With GFN1-xTB (tight binding), we obtain for ordered W0.75Mo0.25S2 in Imm2 (uniaxial [100] strain of -1%) a directionally averaged hole effective mass (harmonic mean) of 0.763 m0, a strain energy of 0.996 meV per atom and an axial stress under uniaxial loading (tensile positive) of -1.894 GPa.
With r²SCAN, we obtain for Cd3ZnSe2Te2 in Cm (uniaxial [001] strain of -2%) a directionally averaged hole effective mass (harmonic mean) of 0.235 m0, a strain energy of 1.867 meV per atom and an axial stress under uniaxial loading (tensile positive) of -0.910 GPa.
With GLLB-SC, we obtain for Sn3CdO4 in C2/m a directionally averaged hole effective mass (harmonic mean) of 0.983 m0.
Calculations on HgTiO2Cl2 in Pmm2 with vdW-DF-cx (remark: doubtful) yield a directionally averaged hole effective mass (harmonic mean) of 1.404 m0.
Experiment gives InSe (gamma-rhombohedral, R3m) a hole mass of 0.17 m_e (along c, quoted measured value from earlier work). Calculations on monoclinic InSe in C2/m with LDA (VWN) yield a directionally averaged hole effective mass (harmonic mean) of 0.261 m0.
Calculations on Ba2BiTaO6 in R-3 with GGA-PBE (remark: doubtful) yield a directionally averaged hole effective mass (harmonic mean) of 0.429 m0.
Calculations on Hf2TiS6 in P-3m1 with rev-vdW-DF2 (remark: doubtful: the gap is so narrow that the bands may be inverted) yield a directionally averaged hole effective mass (harmonic mean) of 0.560 m0.
Calculations on Sc2GeSiO7 in Cm (biaxially strained by -0.8% in the (001) plane) with r²SCAN+rVV10 (remark: doubtful) yield a directionally averaged hole effective mass (harmonic mean) of 3.122 m0.
With GGA-PBEsol, we obtain for γ-LiAlO2 a directionally averaged hole effective mass (harmonic mean) of 2.511 m0.
With GGA-PBEsol, we obtain for ordered Si0.5Ge0.5 in Imm2 a directionally averaged hole effective mass (harmonic mean) of 0.148 m0.
With GGA-PBEsol, we obtain for ordered Ta1.5Nb0.5O5 in Pm a directionally averaged hole effective mass (harmonic mean) of 2.064 m0.
With GGA-PBEsol, we obtain for NaHZnSiO4 in P212121 (+2.25% biaxial strain in the (100) plane, other dimensions held) (remark: doubtful) a directionally averaged hole effective mass (harmonic mean) of 3.156 m0.
With mBJ, we obtain for ScBi2FeO6 in R3 (biaxially strained by +3% in the (0001) plane) a directionally averaged hole effective mass (harmonic mean) of 2.029 m0 and a largest on-site spin moment of 4.114 μB.
With rev-vdW-DF2, we obtain for MgPbF4 in Pmn2_1 (remark: doubtful) a directionally averaged hole effective mass (harmonic mean) of 2.916 m0.
With r²SCAN+D3(BJ), we obtain for Ga5PAs4 in R3m (+2% biaxial strain in the (0001) plane, other dimensions held) a directionally averaged hole effective mass (harmonic mean) of 0.098 m0.
Calculations on Sc2Ga2Al3N7 in Cm with PW91 yield a directionally averaged hole effective mass (harmonic mean) of 0.527 m0.